DFT results

MoP2 (Cmc21), In substituting for Mo, 8.33% In; r2SCAN; unit cell dimension a: 3.205 Å; cell length b: 11.27 Å; c lattice constant: 5.027 Å; average distance from the impurity site to the 7 nearest atoms: 2.676 Å; relative change in volume per atom: 2.508 %
Co₂Ge (Pnma, no. 62); r2SCAN; unit cell dimension a: 4.986 Å; cell length b: 3.822 Å; c lattice constant: 7.144 Å; mass per unit volume: 9.294 g/cc; mean nearest-neighbour (NN) spacing: 2.359 Å; average distance between Co and its 13 nearest neighbours: 2.573 Å; vs lab value: a = 5.02, b = 3.82, c = 7.26 Å (orthorhombic Co2Si-type, XRD, on the paper's own axes); Co2Ge (hexagonal, P63/mmc): density = 8.91 g/cm³ (theoretical)
MnGa2O4 (I-4); r2SCAN; unit cell dimension a: 4.730 Å; c lattice constant: 8.441 Å
NbS₃-I (P1̄, no. 2); HSE06+D3; unit cell dimension a: 4.949 Å; cell length b: 6.688 Å; c lattice constant: 9.268 Å; mass per unit volume: 4.124 g/cc; mean nearest-neighbour (NN) spacing: 2.229 Å; average interlayer distance d: 9.202 Å; vs lab value: a = 4.963, b = 6.73, c = 9.144 Å (single crystal, single-crystal X-ray diffraction, on the paper's own axes), density = 4.143 g/cm³ (distorted ZrSe3 type)
ScHf₂Co₄Si₄ (C2/m, no. 12); r2SCAN; unit cell dimension a: 7.456 Å; cell length b: 12.52 Å; c lattice constant: 3.751 Å
SiTe (Cmc21); HSE06+D3; unit cell dimension a: 3.815 Å; cell length b: 14.96 Å; c lattice constant: 4.051 Å; mass per unit volume: 4.473 g/cc; mean nearest-neighbour (NN) spacing: 2.445 Å; average interlayer distance d: 7.479 Å
Pd₅Au₂Cu (I4/mmm, no. 139), Pt_Pd defect (next to 4 Au and 8 Pd), substitution level 1/20; r2SCAN; unit cell dimension a: 5.520 Å; c lattice constant: 7.978 Å; average distance from the impurity site to the 12 nearest atoms: 2.781 Å; relative change in volume per atom: 0.067 %
ordered Mg₀.₁₂₅Cd₀.₈₇₅Se₀.₇₅Te₀.₂₅ (C2, no. 5), Cl_Se defect (site 2 of 3), substitution level 1/18; r2SCAN; unit cell dimension a: 13.96 Å; cell length b: 6.235 Å; c lattice constant: 12.44 Å; average distance from the impurity site to the 4 nearest atoms: 2.824 Å; relative change in volume per atom: 0.945 %
AlSe (Cm, no. 8); r2SCAN+D3(BJ); unit cell dimension a: 6.477 Å; cell length b: 3.740 Å; c lattice constant: 8.488 Å; mass per unit volume: 3.539 g/cc; mean nearest-neighbour (NN) spacing: 2.442 Å; average distance between Al and its 4 nearest neighbours: 2.474 Å
CrPt₂Ni (I4̄m2, no. 119), Co_Ni defect, substitution level 1/8; PBEsol; unit cell dimension a: 3.713 Å; c lattice constant: 7.656 Å; average distance from the impurity site to the 12 nearest atoms: 2.648 Å; relative change in volume per atom: -0.024 %
Fe2Co3 (R-3m); PBEsol (remark: not the ground state); unit cell dimension a: 2.453 Å; c lattice constant: 30.32 Å; mass per unit volume: 9.095 g/cc; mean nearest-neighbour (NN) spacing: 2.451 Å; shortest interatomic distance: 2.450 Å
InSb₃S₆ (P2₁/m, no. 11); rVV10; unit cell dimension a: 11.63 Å; cell length b: 3.882 Å; c lattice constant: 12.11 Å; mass per unit volume: 4.294 g/cc; mean nearest-neighbour (NN) spacing: 2.625 Å; lattice angle β of the conventional cell: 108.0 degrees